rev-vdW-DF2 run on tetragonal lanthanum copper oxyselenide [P4/nmm, no. 129] finished: volume = 17.9 Å³ per atom [experimental value: volume 18.19 Å³/atom (diffraction)]
HSE run on A15 V3Ir [Pm-3n, no. 223] finished: volume = 13.2 Å³ per atom [experimental value: volume 13.70 Å³/atom (diffraction)]